First-principles data

Within MACE-MPA-0+D3(BJ) (machine-learned potential), C₄H₆N₄O₃S₂ (P1̄) (under an applied pressure of 3 GPa) is found to have a volume of 9.8 Å³/atom. Experiment gives C4H6N4O3S2 (P-1) at ambient pressure a volume of 10.81 Å³/atom (100 K, diffraction). Within r2SCAN meta-GGA, C₂H₇N₃Se₂ (P1̄) (remark: doubtful: it includes the strain energy of another functional's geometry) is found to have a formation energy of 0.02 eV/atom. LiNbSe₃ (R3̄) was studied in DFT (PBEsol), where its elastic constant C33 equals 50.14 GPa, its elastic constant C44 equals 20.21 GPa, its Poisson's ratio (Hill average) equals 0.241, its longitudinal speed of sound in a polycrystal equals 3.360 km/s, its transverse speed of sound in a polycrystal equals 1.962 km/s and its elastic Debye temperature equals 233.3 K. Within DFT (PBEsol), PbHfSiO₅ (C2/c) ((100) biaxial strain, ε = +1.5%) (remark: doubtful) is found to have an electron effective mass of 1.42 m_e. La₂Cr₂CSi₂ (I4/mmm) was studied in r²SCAN+rVV10, where its density of states within about 0.2 eV of the Fermi level equals 0.692 states/eV per atom. zinc monoxide (P3m1) (uniaxial strain ε = +2.4% along [112̄0]) was studied in DFT-LDA, where its electron effective mass equals 0.14 m_e. Experiment gives unstrained ZnO (phase not stated) an electron mass of 0.24 m_e (single crystal, bare mass, magnetic field perpendicular to c, cyclotron resonance). Ge₇C (Pm) was studied in optB88-vdW (remark: doubtful: it includes the strain energy of another functional's geometry), where its formation energy equals 0.33 eV/atom. Sr₃Ga₂As₄ (C2/m) was studied in r2SCAN meta-GGA, where its shortest distance from As to its first shell of neighbours equals 2.405 Å and its longest distance from As to its first shell of neighbours equals 2.638 Å. Within optPBE-vdW, TeP₂O₆F₂ (P3̄) ((0001) biaxial strain, ε = +1%) is found to have an energy relative to the unstrained cell of 0.229 meV/atom and a mean in-plane stress, positive in tension of 0.469 GPa. K4Pb4As2SbP (Cm) was studied in r2SCAN meta-GGA, where its lattice constant a equals 26.14 Å, its lattice constant b equals 4.341 Å, its lattice constant c equals 7.529 Å, its density equals 5.221 g/cm³, its mean distance to the nearest neighbour equals 2.962 Å and its β of the conventional cell equals 106.5 °. Within HLE17, Ni₈AgAu₃ (P6̄m2) (keeping the Ni₈AgIn₃ lattice) is found to have a calculated band gap of 0.00 eV. Within PBEsol+DMFT, ZnFe₂Se₄ (C2/m) is found to have a largest lasting moment of a d shell in the paramagnet of 0.930 μB, a largest instantaneous moment of a d shell of 1.913 μB and a mass enhancement of the quasiparticles of 1.977. A-type yttrium sesquioxide (P3̄m1) was studied in sX-LDA, where its calculated smallest direct gap equals 6.148 eV, its shear modulus (Hill average) equals 61.95 GPa, its Young's modulus (Hill average) equals 166.2 GPa, its elastic constant C11 equals 303.1 GPa, its elastic constant C12 equals 175.3 GPa and its elastic constant C13 equals 117.1 GPa. As measured, Y2O3 (Ia-3) has a shear modulus of 65 GPa. As measured, Y2O3 (cubic, Ia-3) has a band gap of 5.6 eV and a Young's modulus of 165 GPa (ceramic). Within HSEsol, Ba₂Mg₄NiPt (Pm) is found to have a calculated band gap of 0.00 eV. Cs₂KMoBr₆ (Fm3̄m) was studied in HSE06 hybrid DFT, where its calculated band gap equals 3.39 eV. Within r2SCAN meta-GGA, C₆H₂₈N₆S₆Si₂ (P1̄) is found to have a calculated smallest direct gap of 3.750 eV. ordered Mg₀.₅Zn₀.₅O (I4̄2d) was studied in DFT (PBEsol), where its volume equals 11.9 Å³/atom. Ba₂Y₂Sn₂O (I4/mmm) was studied in OFR2, where its reflectance at 589 nm equals 43.60 %, its refractive index at 589 nm equals 3.034, its extinction coefficient at 589 nm equals 2.290, its refractive index at 193 nm equals 1.050 and its extinction coefficient at 193 nm equals 1.929. Nb₃Ru (Pm3̄n) was studied in DFT (PBEsol), where its volume equals 16.6 Å³/atom. phosphorus(V) bromide (P4/nmm) was studied in DFT-LDA (remark: doubtful: it includes the strain energy of another functional's geometry), where its formation energy equals -0.49 eV/atom. When PBr5 (Pbcm) is measured, the formation enthalpy is -269.9 kJ/mol (298.15 K). Within WC, KSnSb (P63mc) is found to have a calculated band gap of 0.26 eV. In experiments on KSnSb (P63mc), the optical gap is 0.54 eV (from a Tauc plot for an indirect gap, at an unstated temperature, by diffuse reflectance). Within BLYP+D3, calcium dihydride (Fm3̄m) is found to have a calculated smallest direct gap of 2.946 eV. Within r2SCAN meta-GGA, YPd₂Al (P6₃/mmc) ((0001) plane strained biaxially by +2%, remaining dimensions unchanged) is found to have a density of states within about 0.2 eV of the Fermi level of 0.552 states/eV per atom, an energy relative to the unstrained cell of 11.93 meV/atom and a mean in-plane stress, positive in tension of 4.918 GPa. WMnFeGa (P4₂22) was studied in AM05, where its volume equals 12.2 Å³/atom.